Simulation summary

MACE-MPA-0 (machine-learned potential) run on ScNbCo₂Sb₂ (space group #160) finished: formation energy from the elements = -0.56 eV atom⁻¹
DFT-PBE run on Li2SeO4 (space group Cmcm) (remark: doubtful: it includes the strain energy of another functional's geometry) finished: formation energy from the elements = -1.37 eV atom⁻¹; vs experiment: Li2SeO4 (R-3): formation enthalpy -1127.7 kJ/mol (single crystal, 298.15 K, solution calorimetry)
r2SCAN+rVV10 run on Pb₂SeSO₆ (space group #6) (remark: doubtful: it includes the strain energy of another functional's geometry) finished: formation energy from the elements = -1.36 eV atom⁻¹
PET-OMat-S (machine-learned potential) run on Ni3Al4 (space group R-3m) finished: formation energy from the elements = -0.23 eV atom⁻¹
PBE+D3(BJ) run on Bi₃SbTe₆ (space group #8) finished: formation energy from the elements = -0.20 eV atom⁻¹
DFT-PBE run on GaInO₃ (space group #8) (remark: doubtful: it includes the strain energy of another functional's geometry) finished: formation energy from the elements = -1.57 eV atom⁻¹
DFT (LDA) run on HfSiO₄ (space group #5) (remark: doubtful: it includes the strain energy of another functional's geometry) finished: formation energy from the elements = -3.17 eV atom⁻¹; vs experiment: HfSiO4 (hafnon (zircon structure), I41/amd): formation enthalpy -2050.6 kJ/mol (298 K, drop solution calorimetry)
DFT-PBEsol run on TiAl (space group #164) (remark: doubtful: it includes the strain energy of another functional's geometry) finished: formation energy from the elements = -0.15 eV atom⁻¹; vs experiment: TiAl (P4/mmm): formation enthalpy -70.2 kJ/mol, or -0.3638 eV/atom